DFT results

formula; symmetry; system; measured; method; remark; result
Ge3Si3C4; Imm2; -; -; OFR2; doubtful: it includes the strain energy of another functional's geometry; formation energy 0.30 eV/atom
ZnAuSb; P63mc; +3% (0001) biaxial strain; -; DFT (LDA); -; density of states within about 0.2 eV of the Fermi level 0.320 states/eV per atom
Mg2AgF5; Cmcm; -2% biaxial strain in the (001) plane; -; DFT (LDA); -; computed band gap 1.86 eV
ferberite (iron tungstate); -; +1.5% (001) biaxial strain; "FeWO4 (P2/c): a = 4.742, b = 5.722, c = 4.971 Å (synchrotron powder XRD, on the paper's own axes); unstrained FeWO4 (ferberite, P2/c): density = 7.6 g/cm³"; DFT (r2SCAN); -; "lattice constant a 4.748 Å; lattice constant b 5.772 Å; lattice constant c 4.904 Å; density 7.506 g/cm³; mean distance to the nearest neighbour 1.897 Å; shortest distance from O to its first shell of neighbours 1.817 Å"
hexagonal FeGe; P6/mmm; -; ordered moment = 1.6 μB (single crystal, for Fe, 4.2 K, single-crystal neutron diffraction); DFT (LDA); -; "density of states within about 0.2 eV of the Fermi level 0.903 states/eV per atom; spin polarisation near the Fermi level -65.88 %; largest spin moment on one atom 1.147 μB"
Rh3Pd5; I-4m2; -; -; PET-OMAD-S (machine-learned potential); -; lowest optical phonon at the zone centre (negative if imaginary) 109.5 cm⁻¹
Ba4HfSn2RuO12; R-3m; -; -; DFT (r2SCAN); -; formation energy -2.68 eV/atom
IrNi3SiGe; P-6m2; -; -; DFT (r2SCAN); -; formation energy -0.27 eV/atom
Ba2N6BrF; Pm; -; -; HSE12s; -; computed band gap 5.25 eV
Hf2Ni2Au; P4/mbm; -; -; HISS; -; density of states within about 0.2 eV of the Fermi level 0.320 states/eV per atom
SmInTe2; R-3m; -; -; PET-OMat-S (machine-learned potential); -; "shear modulus (Hill average) 18.68 GPa; Young's modulus (Hill average) 45.76 GPa; elastic constant C11 50.60 GPa; elastic constant C12 12.04 GPa; elastic constant C13 18.95 GPa; elastic constant C33 48.49 GPa"
C4Br2F6Te; C2/c; pressure: 3 GPa; -; r²SCAN+D3(BJ); -; hole mass (harmonic mean over directions) 1.637 m_e
Pt2Au3; I4/mmm; -; -; hybrid DFT (HSE06); -; computed band gap 0.00 eV
CoPt3; C2/m; ↑↑↓↓ spin order; CoPt3 (L1_2 ordered, Pm-3m): ordered moment = 1.64 μB (for Co, bulk, chemically ordered, polarized neutron scattering); AM05; -; "density of states within about 0.4 eV of the Fermi level 1.500 states/eV per atom; largest spin moment on one atom 1.760 μB; energy relative to the parallel start 210.7 meV per Co atom"
SnMoS4; Cm; -; -; r²SCAN+rVV10; -; volume 20.6 Å³/atom
Co4RuNi; P-6m2; -; -; PET-OMat-S (machine-learned potential); -; volume 11.5 Å³/atom
Sc2Y2GaN5; R-3m; -; -; PBEsol0; without LO-TO splitting; highest zone-center phonon 665 cm-1
TiPd6Ge6; P6/mmm; -; -; DFT (PBEsol); -; volume 15.8 Å³/atom
TaNbPd6; P-6m2; -; -; r²SCAN+rVV10; -; density of states within about 0.2 eV of the Fermi level 0.487 states/eV per atom
C16H30Si2; P-1; pressure: 1.5 GPa; -; TASK; -; hole mass (harmonic mean over directions) 2.401 m_e
InGa4AlAs6; Pmm2; on the lattice of InGa4AlP6; -; HSEsol; -; computed band gap 1.72 eV
orthorhombic-I zirconia; -; +3% shear, axes [010] and [001]; unstrained ZrO2 (monoclinic, P21/c): smallest direct gap = 5.3 eV (electron energy loss spectroscopy); TPSSh; -; computed smallest direct gap 4.922 eV
Cu2Cr3SbS8; R-3m; -; -; DFT (r2SCAN); -; volume 18.0 Å³/atom
SnPt2SSe5; P3m1; -2.4% (0001) biaxial strain; -; HSE06+D3; -; "lattice constant a 3.619 Å; lattice constant c 17.55 Å; density 7.810 g/cm³; mean distance to the nearest neighbour 2.517 Å; shortest distance from Se to its first shell of neighbours 2.466 Å; longest distance from Se to its first shell of neighbours 2.651 Å"
VPt3Se6Te2; P3m1; +2% uniaxial strain along [11-20]; -; r²SCAN+D3(BJ); -; "lattice constant a 3.775 Å; lattice constant c 20.92 Å; density 8.663 g/cm³; mean distance to the nearest neighbour 2.558 Å; shortest distance from Te to its first shell of neighbours 2.645 Å; longest distance from Te to its first shell of neighbours 2.656 Å"
Hf2CuAs4; P-4m2; -; -; DFT (r2SCAN); -; density of states within about 0.2 eV of the Fermi level 0.173 states/eV per atom
C20H8N2S4; P21; -; -; r²SCAN+D3(BJ); doubtful: it relaxed to a cell whose proportions differ from the given one's by over 8%; hole mass (harmonic mean over directions) 7.804 m_e
Ti8Ge; I4/mmm; -; -; DFT (PBEsol); -; volume 16.1 Å³/atom
Hf3Zr2VN6; P3m1; -; -; hybrid DFT (HSE06); -; volume 11.2 Å³/atom
Na2LiSbSe4; I-4; in the Na2LiPSe4 lattice; -; hybrid DFT (HSE06); -; "computed smallest direct gap 2.248 eV; hole mass (harmonic mean over directions) 0.872 m_e; median energy of the optical transitions 6.101 eV"
CrWP8; C2; -; -; LAK; -; computed band gap 0.00 eV
Ca2ZnO3; Immm; -; -; r²SCAN+D3(BJ); -; volume 12.2 Å³/atom